Calculated properties

Calculations on the barium samarium titanium oxide BaSm2Ti4O12 [Pm] with revPBE+D3 yield a lattice constant a of 12.192 Å, a unit-cell edge length b of 7.619 Å, a cell length c of 22.503 Å and a β angle of 90.37 degrees.
Calculations on Ni3P [I-4] with rVV10 yield a lattice constant a of 9.015 Å and a cell length c of 4.406 Å. Experiment gives it a = 8.954, c = 4.386 Å (tI32).
Calculations on cubic HgF2 with LDA yield a lattice constant a of 5.453 Å. Measurements on it find a = 5.551 Å (fluorite or antifluorite).
Calculations on the bismuth tungsten oxide Bi2WO6 [Pca21] with vdW-DF2 yield a lattice constant a of 5.689 Å, a unit-cell edge length b of 17.013 Å and a cell length c of 5.732 Å. Experimentally, it has a = 5.434, b = 16.426, c = 5.456 Å (powder XRD, on the paper's own axes).
With LDA, we obtain for Si2ON2 [Cmc21] a lattice constant a of 8.860 Å, a unit-cell edge length b of 5.482 Å and a cell length c of 4.833 Å. Experimentally, Si2ON2 (Cmc21) has a = 8.843, b = 5.473, c = 4.835 Å (on the paper's own axes).
With rev-vdW-DF2, we obtain for Ni3TeO6 [R3] a lattice constant a of 5.118 Å and a cell length c of 13.828 Å. Experimentally, it has a = 5.109, c = 13.767 Å (292 K, diffraction).
With PBE, we obtain for KV2O4(IO3)3 [Ima2] a lattice constant a of 13.895 Å, a unit-cell edge length b of 10.642 Å and a cell length c of 8.241 Å. Experiment gives it a = 14.136, b = 10.201, c = 8.064 Å (293 K, diffraction, on the paper's own axes).
With r2SCAN, we obtain for cubic NiS2 a lattice constant a of 5.701 Å. Experimentally, it has a = 5.676 Å (135 K, diffraction).